* La2Ti2O7 (C2/m): MACE-MPA-0 (machine-learned potential) E_f -3.48 eV/atom
* Li₂Ga₂O₃Te (C2, no. 5): RS-DDH calculated E_g^dir 3.617 eV
* Nb3W2Mo3 (Immm), +1% biaxial strain in the (001) plane: PBEsol cell volume per atom 16.3 A^3/atom
* intermetallic Mn₂FeCo (Imm2, no. 44): LDA orbital moment m_orb of the most strongly magnetic element 0.044 μB
* H₃PO₄ (Cm, no. 8): r2SCANh calculated E_g^dir 7.972 eV
* thallium tin chloride Tl₂SnCl₆ (Fm3̄m, no. 225): PBEsol cell volume per atom 26.7 A^3/atom; vs measured: volume = 27.53 Å³/atom (diffraction)
* intermetallic CoNi₂Ga (P4/mmm, no. 123): LDA near-Fermi-level density of states (DOS, window half-width ≈ 0.2 eV) 1.143 states/eV per atom, mean carrier speed at the Fermi energy 2.135 10⁵ m/s, spin polarisation of the electronic states near the Fermi level -49.76 %, Hill shear modulus 81.71 GPa, VRH Young's modulus 218.7 GPa, c11 264.3 GPa
* nickel tantalum chloride NiTa₂Cl₁₂ (P1̄, no. 2): r2SCAN+rVV10 unit cell dimension a 6.016 angstrom, b-axis lattice constant 6.497 angstrom, lattice parameter c 10.59 angstrom, ρ_calc 4.011 g/cm^3, mean nearest-neighbour distance 2.336 angstrom, minimum distance from Ta to its nearest neighbors 2.263 angstrom